Computed values

formula, symmetry, system, functional, remark, result, observed
Th2N2BrCl, P21/m, -1.5% biaxial strain in the (001) plane, r2SCAN+rVV10, -, "energy relative to the unstrained cell 4.378 meV/atom; mean in-plane stress, positive in tension -2.376 GPa", -
Ru3Rh2, #12, "[001], [010] shear strain component = +4.5%", SevenNet-l3i5 (machine-learned potential), -, energy relative to the unstrained cell 6.072 meV/atom; shear stress 3.074 GPa, -
W4S5Se3, Pm, +3% biaxial strain in the (001) plane, PBE+D3(BJ), -, electron effective mass 0.44 m_e, -
Li2NiAlO4, #12, (001)-plane biaxial strain: +1.5%, optB88-vdW, -, density of states within about 0.2 eV of the Fermi level 0.207 states/eV per atom; spin polarisation near the Fermi level 99.92 %; largest spin moment on one atom 0.740 μB, -
Sn4S7Se, #8, +2% uniaxial deformation along [001], PET-OMat-S+D3(BJ) (machine-learned potential), -, volume 23.2 Å³/atom, -
SnSiO4, #31, (001)-plane biaxial strain: +1%, DFT (PBE), -, volume 10.3 Å³/atom, -
MgZnO2, #156, -, GW (G₀W₀@PBE), -, computed band gap 3.58 eV, Mg0.5Zn0.5O (alloy): band gap 4.5 eV (film)
Mg3Zn2S5, #71, -1% uniaxial deformation along [010], DFT (PBEsol), -, electron effective mass 0.29 m_e, -
Ca3HgCu2O6, #10, -, r2SCAN meta-GGA, -, formation energy -1.82 eV/atom, -
HfGe3Se6S2, -, sheet, DFT (PBE), -, work function 5.70 eV, -
Cu3In4, I4/mmm, +1.5% biaxial strain in the (100) plane, DFT (PBEsol), -, volume 19.0 Å³/atom, -
HfTa2NbN4, #187, -, DFT (PBE), -, density of states within about 0.2 eV of the Fermi level 0.191 states/eV per atom, -
A15 Cr3Pt, -, P42/mmc before relaxation, DFT (PBEsol), -, volume 12.3 Å³/atom, volume 13.03 Å³/atom (diffraction)
Ta6PtAl, #200, -, MACE-MPA-0 (machine-learned potential), -, formation energy -0.30 eV/atom, -
beta-SbO2, C2/c, "+3% uniaxial strain along [100], other dimensions held", DFT (PBEsol), -, "energy relative to the unstrained cell 8.438 meV/atom; uniaxial stress, positive in tension 6.757 GPa", -
As2SeTe2, #160, -, HSE06 hybrid DFT, "doubtful: the k-points may have missed a band edge, or a crossing of bands", computed band gap 0.38 eV, As2SeTe2 (amorphous): optical gap 0.89 eV (optical absorption edge)
Sn2S3Se, -, two-dimensional structure, r2SCAN meta-GGA, -, lattice constant a 3.714 Å; lattice constant b 12.84 Å; mean distance to the nearest neighbour 2.591 Å; height between the outermost atoms 3.259 Å; shortest distance from Se to its first shell of neighbours 2.687 Å; longest distance from Se to its first shell of neighbours 2.705 Å, -
NiO, -, "two-dimensional structure, keeping the SnO lattice", DFT (PBEsol), -, work function 5.00 eV, -
Na4TiSiF12, #166, -, MACE-MPA-0 (machine-learned potential), -, volume 13.5 Å³/atom, -
BiInO3, C2/m, -, vdW-DF-cx, -, volume 15.1 Å³/atom, BiInO3 (Pna21): volume 13.99 Å³/atom (diffraction)
Fe2CoPdNi4, #12, -0.75% uniaxial deformation along [010], EAM (force field), -, volume 11.7 Å³/atom, -
MgCdZn2S4, #38, -, HSE06@PBE, -, computed band gap 3.03 eV, -
LiRuSc2, #225, -, DFT-LDA, -, formation energy -0.39 eV/atom, -
K4Co3O5, #2, -, r2SCAN meta-GGA, -, largest spin moment on one atom 2.520 μB, -
1T-SnSSe, -, (0001)-plane biaxial strain: -0.8%, PBE+D3(BJ), -, lattice constant a 3.724 Å; lattice constant c 5.955 Å; density 5.335 g/cm³; mean distance to the nearest neighbour 2.635 Å; shortest distance from Se to its first shell of neighbours 2.692 Å; longest distance from Se to its first shell of neighbours 2.692 Å, -
Ni2AgIn, P-6m2, +3% biaxial strain in the (0001) plane, DFT (PBEsol), -, strain normal to the (0001) plane -2.238 %, -
WMoCo6, #187, at a pressure of 20 GPa, r2SCAN meta-GGA, -, density of states within about 0.2 eV of the Fermi level 0.548 states/eV per atom; spin polarisation near the Fermi level -0.31 %; largest spin moment on one atom 0.510 μB, -
KNbSe2, #194, (0001)-plane biaxial strain: -2%, DFT (PBEsol), -, computed smallest direct gap 1.392 eV, -
MoRuN2, #58, -, DFT (PBE), "doubtful: the cells may differ in a second way, such as a distortion that only some of them made, so their differences needn't come from the stated change", density 9.391 g/cm³; mean distance to the nearest neighbour 2.156 Å, -
MoTe2, -, two-dimensional structure, DFT (PBE), -, mean distance to the nearest neighbour 2.743 Å; height between the outermost atoms 3.624 Å; lattice constant a 3.566 Å; mean distance from the Te site to its 3 nearest neighbours 2.743 Å, -
ScTaMn4, #187, -, PET-OMat-S (machine-learned potential), -, formation energy -0.22 eV/atom, -
In3ScAl2N6, #157, -2.4% axial strain along [11-20] at fixed cross-section, DFT (PBE), -, mean distance to the nearest neighbour 1.985 Å; shortest distance from N to its first shell of neighbours 1.881 Å; longest distance from N to its first shell of neighbours 2.188 Å, -